Benchmark for TiIrGe (Pnma)

Debye temperature
- calculated, MACE-MPA-0 (machine-learned potential): 295.5 K
- calculated, GGA-PBEsol: 363.5 K
- calculated, r²SCAN: 361 K
- expt.: 399 K (polycrystal, calorimetric, T^3 term of low-temperature specific heat)

Superconducting temperature
- calculated, anisotropic Eliashberg theory in r2SCAN: 8.8 K
- calculated, anisotropic Eliashberg theory in PBEsol: 6 K
- expt.: 2.24 K (roughly, by resistivity, susceptibility and heat capacity, on a polycrystal)

Electron-phonon coupling
- calculated, linear response in PBEsol: 0.8
- expt.: 0.48 (polycrystal, by McMillan's formula, McMillan formula from Tc and Debye temperature)